{"compound": "NaGeP", "space_group": "P6₃mc", "method": "revTPSS", "formation energy [eV per atom]": -0.33}
{"compound": "AuSnBi", "space_group": "F4̄3m", "method": "r2SCAN meta-GGA", "minimum optical phonon frequency ω_min at the Γ point (imaginary modes negative) [cm⁻¹]": 75.13}
{"compound": "L11 PdAg", "method": "HSE06 hybrid DFT", "remark": "doubtful: it includes the strain energy of another functional's geometry", "formation energy [eV per atom]": -0.12}
{"compound": "Na₂MoBr₆", "space_group": "R3̄", "method": "r²SCAN+rVV10", "formation energy [eV per atom]": -1.36}
{"compound": "MgCd₂S₂Te", "space_group": "P3m1", "system": "P = 3 GPa", "method": "HISS", "calculated minimum direct band gap [eV]": 1.363}
{"compound": "TeOF₂", "space_group": "Pca2₁", "method": "HSE06+D3(BJ)", "V/N [Å^3/atom]": 16.2, "measured": "TeOF2 (P21): volume 15.07 Å³/atom (diffraction)"}
{"compound": "BaHfSb2", "space_group": "R-3m", "system": "on the lattice of BaHfAs2", "method": "HSE06 hybrid DFT", "DOS within ~0.2 eV of EF [states/eV per atom]": 0.171, "average band velocity magnitude at EF [10⁵ m/s]": 7.723}
{"compound": "ScAgSSe", "space_group": "R3m", "method": "LAK", "hole eff. mass (directional harmonic avg.) [m_e]": 0.476}
{"compound": "TiSnPtS₆", "space_group": "R3", "system": "(0001) plane strained biaxially by +2.4%, remaining dimensions unchanged", "method": "DFT-LDA", "remark": "doubtful: the cells may differ in a second way, such as a distortion that only some of them made, so their differences needn't come from the stated change", "energy relative to the unstrained structure [meV/atom]": 10.11}
{"compound": "ScBi₃Se₄Te₂", "space_group": "Cm", "method": "rVV10", "calculated minimum direct band gap [eV]": 0.492}
{"compound": "Ba₂AuAlO₄", "space_group": "P4/mmm", "method": "GGA-PBEsol", "remark": "doubtful", "hole eff. mass (directional harmonic avg.) [m_e]": 1.447}
{"compound": "HfCu₅Al", "space_group": "P4/mmm", "method": "GGA-PBEsol", "minimum optical phonon frequency ω_min at the Γ point (imaginary modes negative) [cm⁻¹]": -75.59}
{"compound": "LaAuZn₂Ga", "space_group": "F222", "method": "GGA-PBEsol", "V/N [Å^3/atom]": 19.6}
{"compound": "Nb₂FePtSn₂", "space_group": "I4̄2d", "system": "(100)-plane biaxial strain: +3%", "method": "r²SCANh", "calculated minimum direct band gap [eV]": 1.344, "energy relative to the unstrained structure [meV/atom]": 30.86, "mean in-plane normal stress in the tension-positive convention [GPa]": 8.522}
{"compound": "barium zincate", "space_group": "Cmcm", "method": "optB88-vdW", "formation energy [eV per atom]": -2.43}
{"compound": "SrCo₂B₂N", "space_group": "I4/mmm", "system": "P = 5 GPa", "method": "GGA-PBEsol", "remark": "without LO-TO splitting", "top zone-centre optical mode [cm⁻¹]": 1174}
{"compound": "Sc₂GaN₃", "space_group": "Pmmm", "system": "lattice parameters set to Sc₂InN₃ values", "method": "RS-DDH", "calculated band gap [eV]": 1.36}
{"compound": "wurtzite-derived zinc antimony nitride", "space_group": "Cmc2₁", "method": "HSE06 hybrid DFT", "calculated band gap [eV]": 1.53, "measured": "Zn2SbN3 (alloy, P63mc): band gap 1.55 eV (film, 4.25 K, near-band-edge photoluminescence)"}
{"compound": "HgZn₂SeTe₂", "space_group": "P2", "method": "r2SCAN meta-GGA", "remark": "doubtful: two programs disagree under PBEsol", "lattice constant b [Å]": 9.730}
{"compound": "Mo₃PdSe₈", "space_group": "R3̄", "method": "GGA-PBEsol", "DOS within ~0.4 eV of EF [states/eV per atom]": 0.601, "spin polarization ratio near the Fermi energy [%]": -13.06, "largest local spin magnetic moment μ_spin [μB]": 1.012}
{"compound": "Ag₃TiF₇", "space_group": "Cm", "system": "lattice parameters set to Ag₃HfF₇ values", "method": "GGA-PBEsol", "remark": "without LO-TO splitting", "top zone-centre optical mode [cm⁻¹]": 538}
{"compound": "Ir₂CdGa", "space_group": "P4/mmm", "method": "HSE06 hybrid DFT", "Debye temperature derived from elastic moduli [K]": 325.4}
{"compound": "Ge₂BiSbTe₅", "space_group": "R3m", "method": "r²SCAN+rVV10", "remark": "doubtful: the gap is so narrow that the bands may be inverted", "electron effective mass m* [m_e]": 0.31}
{"compound": "Ca₄Co", "space_group": "Pm3̄m", "method": "WC", "DOS within ~0.4 eV of EF [states/eV per atom]": 1.040}
{"compound": "NaNbSe2", "space_group": "P63/mmc", "method": "DFT-LDA", "V/N [Å^3/atom]": 19.3, "measured": "volume 20.10 Å³/atom (diffraction)"}
{"compound": "zinc blende beryllium oxide", "method": "DFT-LDA", "V/N [Å^3/atom]": 6.8, "measured": "BeO (P63mc): volume 6.90 Å³/atom (diffraction)"}
{"compound": "Li2O", "space_group": "Fm-3m", "system": "+2.25% shear strain between [001] and [110]", "method": "GGA-PBEsol", "ε(0)": 7.5, "measured": "unstrained Li2O (Fm-3m): static permittivity 6 (at 7-15 GHz, before irradiation, microwave cavity perturbation)"}
{"compound": "V5Pb", "space_group": "Cmmm", "method": "r2SCAN meta-GGA", "minimum optical phonon frequency ω_min at the Γ point (imaginary modes negative) [cm⁻¹]": 115.5}
{"compound": "ordered LaPtSb₀.₂₅As₀.₇₅", "space_group": "Imm2", "method": "r2SCAN meta-GGA", "a-axis lattice constant [Å]": 4.419, "lattice constant b [Å]": 16.48, "lattice parameter c [Å]": 7.686, "crystal density [g/cm^3]": 9.979, "average nearest-neighbor distance ⟨dNN⟩ [Å]": 2.757}
{"compound": "LaYCu2Al6", "space_group": "Amm2", "system": "on the lattice of LaYCu2In6", "method": "r2SCAN meta-GGA", "average nearest-neighbor distance ⟨dNN⟩ [Å]": 2.760, "average distance from the Al site to the atoms in its nearest-neighbour shell [Å]": 2.620}
{"compound": "MgAu₂ZnAl", "space_group": "P3m1", "method": "r2SCAN meta-GGA", "DOS within ~0.2 eV of EF [states/eV per atom]": 0.228, "intraband plasma frequency ωp (isotropic average) [eV]": 6.158, "bare in-plane plasma frequency ωp,ab [eV]": 6.294, "ωp ∥ c [eV]": 5.877, "direction-averaged ρλ [10⁻¹⁶ Ω m²]": 14.40, "product of resistivity and electron mean free path in the ab plane [10⁻¹⁶ Ω m²]": 13.88}
{"compound": "tetragonal yttrium oxyfluoride", "system": "under +1.5% shear between [110] and [001]", "method": "r2SCAN meta-GGA", "average nearest-neighbor distance ⟨dNN⟩ [Å]": 2.310, "minimum first-shell distance around O [Å]": 2.234, "maximum distance from O to its first-shell neighbors [Å]": 2.238}